First-principles data

At the GGA-PBEsol level, Ba2Sc3GaO8 [No. 143] shows a volume of 17.5 Å³/atom.
According to GGA-PBEsol, CoPt2Pd [No. 123] has a volume of 13.8 Å³/atom.
At the HISS level, Heusler FeCo2In [No. 225] (remark: doubtful) shows a volume of 14.5 Å³/atom. Measurements on it find a volume of 11.67 Å³/atom (diffraction).
At the rVV10 level, Sn2H7N3O2 [No. 2] shows a volume of 11.9 Å³/atom.
According to r2SCAN meta-GGA, LaPdPb [No. 187] has a volume of 26.0 Å³/atom.
According to vdW-DF3-opt1, C4H12F4O2Te2Sn2 [No. 2] has a volume of 12.1 Å³/atom.
At the rigid-ion Morse (force field) level, monoclinic scandium(III) oxide (at 6 GPa) shows a volume of 11.1 Å³/atom. As measured, Sc2O3 (Ia-3) at ambient pressure has a volume of 11.89 Å³/atom (296 K, diffraction).
At the vdW-DF2 level, SrSiS3 [Pm-3m] shows a volume of 22.9 Å³/atom.
According to HSE06 hybrid DFT, ScAl3BN5 [No. 8] has a volume of 10.1 Å³/atom.
According to r2SCAN meta-GGA, CaSnSb2O8 [No. 65] has a volume of 12.5 Å³/atom.
At the r2SCAN meta-GGA level, TiTaIrCo5 [No. 25] shows a volume of 12.0 Å³/atom.
According to optB88-vdW, CdAlF5 [No. 71] has a volume of 13.6 Å³/atom.
According to r2SCAN+rVV10, MnFe3Ni12 [P4/mmm] has a volume of 10.8 Å³/atom.
At the HSE06 hybrid DFT level, Fe3Co3Pt4 [P3m1] shows a volume of 13.8 Å³/atom.
According to r2SCAN meta-GGA, cubic perovskite SrNbO3 [Pm-3m] has a volume of 13.2 Å³/atom. Experiment gives SrNbO3 (Pnma) a volume of 13.07 Å³/atom (diffraction).
According to MS1, HfFeAs [No. 189] (remark: not the ground state; doubtful) has a volume of 15.0 Å³/atom.
At the PET-OMat-S (machine-learned potential) level, Np [Im-3m] shows a volume of 18.1 Å³/atom. Experimentally, Np (Pnma) has a volume of 19.22 Å³/atom (diffraction).
At the GGA-PBEsol level, LiPtPd2 [No. 123] shows a volume of 13.9 Å³/atom.
At the GGA-PBEsol level, WRu2Ni3Al4 [No. 99] (+3% uniaxial strain along [110]) shows a volume of 12.8 Å³/atom.
According to WC, ScTaN2O [No. 99] has a volume of 13.8 Å³/atom.
At the SCAN level, Cs4K2SbP [No. 187] shows a volume of 46.3 Å³/atom.
According to GGA-PBEsol, SrAg2SnS3Se [No. 4] has a volume of 23.8 Å³/atom.
According to GGA-PBEsol, La4VP2Se [No. 10] (remark: not the ground state) has a volume of 27.4 Å³/atom.
According to OFR2, niobium(IV) carbide [No. 194] has a volume of 11.1 Å³/atom. Experiment gives NbC (Fm-3m) a volume of 11.16 Å³/atom (diffraction).